[DFT (LDA)] Zr3CrSe6 (R-3): calculated Eg = 0.0 eV
[r2SCAN+D3(BJ)] S (P21/c), at 3 GPa: average volume per atom = 22 Å³/atom; vs measured: S (Fddd) at ambient pressure: volume = 25.32 Å³/atom (diffraction)
[DFT (r2SCAN)] ε-NbN (P63/mmc), at 6 GPa: average volume per atom = 11 Å³/atom; vs measured: NbN (Fm-3m) at ambient pressure: volume = 10.57 Å³/atom (diffraction)
[SevenNet-0 (machine-learned potential)] Lu2ZnSi (P4/mmm): lowest optical phonon frequency at Γ (imaginary shown as negative) = 33.12 1/cm